Computed values

[r2SCAN+rVV10] CsZn2(BO3)F2 in P321, trigonal: ρ = 3.88 g/cm^3, E_coh = 4.69 eV per atom
[DFT-r2SCAN] Li2Eu2SbAs in P21/m, monoclinic: formation energy from the elements = -1.15 eV per atom
[DFT-PBE] CuAlTeS in Pnma, orthorhombic: ρ = 3.97 g/cm^3, decomposition energy (negative if stable) = 59 meV per atom, E_coh = 3.63 eV per atom
[DFT-HSE06] Cu9O2(PO4)4(OH)2 in P-1, triclinic: calculated min. direct gap = 3.66 eV
[DFT-r2SCAN] CsKTl2F6 in F-43m, cubic, spin polarization neglected: atomic volume = 21.5 Å^3/atom
[DFT-r2SCAN] Si2P2Se in Cmc21, orthorhombic: atomic volume = 21.4 Å^3/atom
[DFT-r2SCAN] CuZnF4 in P21/c: ρ = 4.96 g/cm^3, decomposition energy (negative if stable) = 7 meV per atom, E_coh = 3.69 eV per atom
[r2SCAN, at 300 K with vibrations] Lu2Si2O7 in C2/m: mean atomic volume at room temperature (r²SCAN, lattice vibrations included) = 12.62 Å^3/atom; vs experiment: volume 12.51 Å³/atom (293 K, diffraction)
[DFT-r2SCAN] Y2MgGeO6 in P21/c, monoclinic: net spin moment = 0.00 μ_B/atom
[DFT-HSE06] CsPdBr3 in Pm-3m: formation energy from the elements = -1.01 eV per atom
[DFT-HSE06] NaMn4HO4 in I-4, tetragonal: calculated min. direct gap = 3.48 eV, ρ = 3.84 g/cm^3
[r2SCAN+U] Li3Fe2O5 in Cc: ρ = 3.49 g/cm^3, decomposition energy (negative if stable) = 21 meV per atom
[DFT-r2SCAN] BaSrMn2O6 in Fm-3m: atomic volume = 11.4 Å^3/atom
[DFT-r2SCAN] Tl3MnFeS4 in P1, triclinic: net spin moment = 0.00 μ_B/atom
[DFT-HSE06] NaLuO2 in C2/c, monoclinic: calculated min. direct gap = 5.72 eV
[DFT-r2SCAN] CsGaF4 in I41/a, tetragonal: atomic volume = 20.2 Å^3/atom